PBEsol gives hexagonal titanium monoselenide (TiSe) in P-6m2 a volume of 16.5 Å³ per atom. Measurements on TiSe (P63/mmc) find a volume of 17.06 Å³/atom (diffraction).